DFT results

Task: estimate the revPBE result for HfSiO4 in Cmmm (+1.5% uniaxial strain along [001]) (remark: without LO-TO splitting).
Answer: top zone-centre optical mode 821 cm^-1
Measurements on unstrained HfSiO4 (I41/amd) find a highest zone-centre phonon of 1018 cm⁻¹ (Raman spectroscopy).

Task: estimate the PBE result for B3 magnesium monoxide.
Answer: orientationally averaged electronic relative permittivity εr,∞ 3.073
In experiments on MgO (phase not stated), the electronic permittivity is 2.95 (optical frequencies).

Task: estimate the PBEsol result for RuB2 in Pmmn (+2% uniaxial strain along [001]).
Answer: electronic DOS in a window of about ±0.2 eV centered on the Fermi energy 0.219 states/eV per atom, ΔE vs. the undeformed cell 7.271 meV atom⁻¹ and axial stress under uniaxial loading (tensile positive) 12.86 GPa

Task: estimate the SevenNet-l3i5 (machine-learned potential) result for KLiTa2O6 in R3 (+3% uniaxial strain along [0001]).
Answer: ΔE vs. the undeformed cell 6.377 meV atom⁻¹ and axial stress under uniaxial loading (tensile positive) 5.323 GPa